First-principles data

DFT-PBE predicts that Al$_{2}$Ga (space group I4/mmm) has an electronic DOS in a window of about ±0.2 eV centered on the Fermi energy of 0.411 states/eV per atom.
PET-OMAD-S (machine-learned potential) predicts that AlRe$_{2}$ (space group I4/mmm) has an atomic volume of 14.1 Å³ per atom.
PET-OMat-S+D3(BJ) (machine-learned potential) predicts that hexagonal CdTe (at p = 1 GPa) (remark: without LO-TO splitting) has a highest-frequency Γ mode without LO–TO splitting of 154 cm-1. In the lab, CdTe (F-43m) at ambient pressure shows a highest zone-centre phonon of 141 cm⁻¹ (Raman scattering).
LAK gives Ag3Au3Sn2 (space group R3m) (remark: doubtful: it includes the strain energy of another functional's geometry) an E$_{f}$ of 0.19 eV per atom.
DFT-PBE predicts that CdIn2 (space group Fm-3m) (on the lattice of AuIn2) has a calculated E$_{g}$ of 0.00 eV.
DFT-r2SCAN predicts that HfCdO$_{3}$ (space group C2/m) has a hole eff. mass (directional harmonic avg.) of 1.569 m_e.
SevenNet-0 (machine-learned potential) gives wurtzite InAs (+2% (0001) biaxial strain) an atomic volume of 30.3 Å³ per atom. In the lab, unstrained InAs (F-43m) shows a volume of 27.79 Å³/atom (diffraction).
DFT-PBEsol predicts that SnNaP (space group P6$_{3}$mc) has an atomic volume of 25.1 Å³ per atom.
DFT-r2SCAN gives SrCaGaTaO6 (space group I-4) (+3.6% biaxial strain in the (001) plane) (remark: doubtful) a hole eff. mass (directional harmonic avg.) of 1.811 m_e.
DFT-PBE predicts that TiTaCAl (space group R3m) has a theoretical density of 7.761 g cm⁻³, an average nearest-neighbour interatomic distance of 2.325 Å, a unit-cell edge length a of 3.067 Å, a unit-cell edge length c of 21.10 Å and a ⟨d⟩ from the Al site to its 12 NNs of 2.988 Å.
SevenNet-0 (machine-learned potential) gives TaHfN$_{2}$ (space group C2) an E$_{f}$ of -1.40 eV per atom.
DFT-PBE predicts that InSc$_{5}$N$_{6}$ (space group C2/m) has a CBM effective mass of 0.42 m_e.
DFT-PBEsol gives AgCu7O4 (space group P2/m) (+1.5% biaxial strain in the (010) plane) an atomic volume of 13.2 Å³ per atom.
DFT-PBE predicts that wurtzite InSb (+1.2% (11$\bar{2}$0) biaxial strain) has a total energy per atom referenced to zero strain of 1.728 meV/atom and a direction-averaged in-plane stress σ$_{ip}$ (positive for tension) of 0.867 GPa.
DFT-r2SCAN gives ZrSb$_{2}$ (space group Fddd) (-0.75% (100) biaxial strain) a calculated E$_{g}$ of 0.00 eV.
MACE-MPA-0 (machine-learned potential) predicts that Zn3TeO6 (space group R3) (remark: without LO-TO splitting) has a highest-frequency Γ mode without LO–TO splitting of 647 cm-1.